DFT results

Compound & Space group & System & Method & Remark & Result & experimental value \\
\hline
Pd2Cu3In3 & P-62m & - & r²SCAN & - & heat of formation -0.19 eV atom⁻¹ & - \\
VO2 & Pbcn & - & DFT-LDA & - & net spin moment 0.33 μB per atom & - \\
PtAgF6 & R-3 & - & DFT-LDA & - & heat of formation -1.52 eV atom⁻¹ & - \\
EuI₂ & Pnma, #62 & - & GGA-PBEsol & - & bulk modulus K 18 GPa & - \\
Mg₄SSe₃ & Amm2, #38 & - & GGA-PBEsol & - & heat of formation -1.26 eV atom⁻¹ & - \\
PdCu & R3̄m, #166 & - & HSE & doubtful: it includes the strain energy of another functional's geometry & heat of formation -0.18 eV atom⁻¹ & PdCu (Pm-3m): formation enthalpy -25.3 kJ/mol \\
Ti4TaGe5 & P4/mmm & - & GGA-PBEsol & - & heat of formation -0.39 eV atom⁻¹ & - \\
Y₂CuZn₄Ga₃ & P4̄m2, #115 & - & GGA-PBEsol & - & DOS within ~0.2 eV of EF 0.339 states/eV per atom & - \\
Pb₃Cd₂S₃Te₂ & R3m, #160 & +3% uniaxial strain along [1-100], other dimensions held & HSE & - & average nearest-neighbour interatomic distance 2.871 Å; d_min(Te–first shell) 2.939 Å; maximum distance from Te to its first-shell neighbors 3.344 Å & - \\
TiTeSe₂ & Pm, #6 & +1.2% uniaxial strain along [100] & HSE06+D3(BJ) & doubtful: the average over energy may be far from the value at the Fermi level itself, and can even change the other way & DOS within ~0.2 eV of EF 0.099 states/eV per atom & - \\
Ge₂Sn₂STe₃ & P4mm, #99 & - & PET-OMat-S (machine-learned potential) & - & lowest optical-branch frequency at the BZ center (negative for an imaginary mode) -88.95 cm-1 & - \\
ScTiO₃ & Pmn2₁, #31 & - & MACE-MPA-0+D3(BJ) (machine-learned potential) & - & bulk modulus K 189 GPa & - \\
Mn3Ni5 & Cmmm & - & DFT-LDA & - & net spin moment 1.58 μB per atom & - \\
SiH4 & I-43m & -2.4% biaxial strain in the (111) plane & optPBE-vdW & - & V/N 13.5 A^3/atom & - \\
wolframite-type NiMoO₄ & - & -0.8% uniaxial strain along [010] & HSE & - & cell parameter a 4.621 Å; length of lattice vector b 5.640 Å; c-axis lattice parameter 4.865 Å; density ρ 5.726 g/cc; average nearest-neighbour interatomic distance 1.850 Å; d_min(Ni–first shell) 2.040 Å & - \\
Hf₄FeCuP₂ & Pm, #6 & +3% uniaxial strain along [001], other dimensions held & PBEsol+DMFT & - & largest paramagnetic-state d-shell local moment at long times 0.393 μ_B; largest unscreened (instantaneous) d-shell local moment 1.780 μ_B; mass enhancement factor 1.185 & - \\